DFT results

## Pd3S2 (10-11) surface (R32, no. 155), 17.5 Å film
HSE results
work function: 5.0 eV

## Ir8Ni (110) surface (I4/mmm, no. 139), 11.4 Å film
r²SCAN results
density of states within about 0.2 eV of the Fermi level: 1.206 states/eV per atom

## Zr4ZnGa (P4/mcc, no. 124), neutral Zr_{Zn} center, 24-atom cell
HSE results
remark: doubtful: the average over energy may be far from the value at the Fermi level itself, and can even change the other way
density of states within about 0.4 eV of the Fermi level: 0.777 states/eV per atom

## Zr2CoNiSb2 (I-42d), (110) surface, 4.3 Å film
r2SCAN+rVV10 results
work function: 3.9 eV

## Ti2VO6 (100) surface (Pnnm, no. 58), 9.3 Å film
GGA-PBEsol results
net magnetic moment: 0.1 μB/atom

## NaInGe (F-43m, no. 216), neutral Ge_{i} center, 24-atom cell, from the pure elements
HSE results
remark: doubtful: it includes the strain energy of another functional's geometry
formation energy: 2.3 eV

## Ti2FeIr2PdAl2 (P-4m2, no. 115), Ag_{Ir} center (8-fold site), 1 in 8
r²SCAN results
density of states within about 0.4 eV of the Fermi level: 0.479 states/eV per atom
spin polarisation near the Fermi level: 14.40 %
net spin moment of the cell: 3.31 μB
largest spin moment on one atom: 1.751 μB

## 1T-PtS2 (P-3m1)
LDA (VWN) results
calculated widest gap near the Fermi level: 0.568 eV
calculated gap between filled and empty levels: 0.568 eV
measured: band gap = 0.7 eV (powder, quoted from Hulliger)

## ordered ZnS0.8Te0.2 (I-4, no. 82)
MACE-MPA-0 (machine-learned potential) results
formation energy: -0.7 eV/atom

## TlI-type TlBr, sheet, 4 layers
HSE results
calculated band gap: 2.9 eV
measured: bulk TlBr (Pm-3m): band gap = 2.8 eV

## HfMnIrRh (F-43m, no. 216)
GGA-PBEsol results
lattice constant a: 6.262 Å

## YCuOS (P4/nmm, no. 129)
MACE-MPA-0+D3(BJ) (machine-learned potential) results
volume: 15 Å³/atom

## Sr2SeBr2 (R-3m, no. 166), sheet, 3 layers
HSE12 results
calculated smallest direct gap: 5.051 eV

## Ba2ZrSnO6 (P4/mmm, no. 123), neutral V_{O} center (next to 2 Zr), 30-atom cell, from the pure elements
HSE results
remark: doubtful: it includes the strain energy of another functional's geometry
formation energy: 6.8 eV

## Ca3Hf2SnN6 (C2/m, no. 12)
SevenNet-0 (machine-learned potential) results
volume: 13 Å³/atom

## FrAgGeF6 (P312, no. 149), neutral Ag_{i} center, 27-atom cell, from the pure elements
HSE results
remark: doubtful: it includes the strain energy of another functional's geometry
formation energy: 2.4 eV

## Co3CuAu5In6 (P31m, no. 157), middle pair
HSE results
remark: doubtful: it includes the strain energy of another functional's geometry
interaction energy of the pair (negative for attraction): -0.816 eV

## Cu6Pd2Sn3 (C2/m, no. 12)
HSE results
calculated band gap: 0.0 eV

## MgLaIr2Ge2 (P-3m1, no. 164)
HSE results
calculated band gap: 0.0 eV

## UNI (P4/nmm, no. 129), sheet, 2 layers
rVV10 results
largest spin moment on one atom: 1.594 μB

## Rb2NaLaF6 (I4/m, no. 87)
HISS results
remark: doubtful
hole mass (harmonic mean over directions): 6.320 m_e

## La2CoCrO6 (R-3)
GGA-PBEsol results
calculated gap between filled and empty levels: 0.164 eV

## NiCu3 (100) surface (I4/mmm, no. 139), 8.9 Å film
r2SCAN+rVV10 results
density of states within about 0.2 eV of the Fermi level: 0.459 states/eV per atom

## Ta3Nb2V2N7 (P3m1), Bi substituting for Ta (site 3 of 3), 16.7% Bi
SOGGA results
remark: doubtful
net spin moment of the cell: 0.161 μB
largest spin moment on one atom: 0.036 μB